At the r²SCAN+D3(BJ) level, SO<sub>3</sub> (P-42<sub>1</sub>c, No. 114) (at 4 GPa) shows an atomic volume of 11 Å³/atom. When SO3 (Pna21) at ambient pressure is measured, the volume is 14.49 Å³/atom (diffraction).
According to PET-OMat-S (machine-learned potential), BaMoAsO6 (P-31c) has an atomic volume of 15 Å³/atom.
According to r²SCAN+rVV10, Ba<sub>6</sub>MgPbO<sub>2</sub> (Fm-3m, No. 225) (-1% biaxial strain in the (001) plane) has an atomic volume of 33 Å³/atom.
At the DFT (r2SCAN) level, Cu<sub>2</sub>CdSiTe<sub>4</sub> (Ama2, No. 40) shows an atomic volume of 28 Å³/atom.
At the DFT (r2SCAN) level, CoPtNi<sub>2</sub>Al<sub>4</sub> (P4mm, No. 99) shows an atomic volume of 12 Å³/atom.
According to SevenNet-0 (machine-learned potential), In<sub>2</sub>Al<sub>10</sub>AsP<sub>7</sub>Sb<sub>4</sub> (Cm, No. 8) has an atomic volume of 25 Å³/atom.
At the PET-OMat-S (machine-learned potential) level, MgMnSi (P4/nmm, No. 129) shows an atomic volume of 16 Å³/atom.
According to MACE-MPA-0 (machine-learned potential), Ba<sub>2</sub>OsCoO<sub>6</sub> (Fm-3m, No. 225) (remark: not the ground state) has an atomic volume of 14 Å³/atom.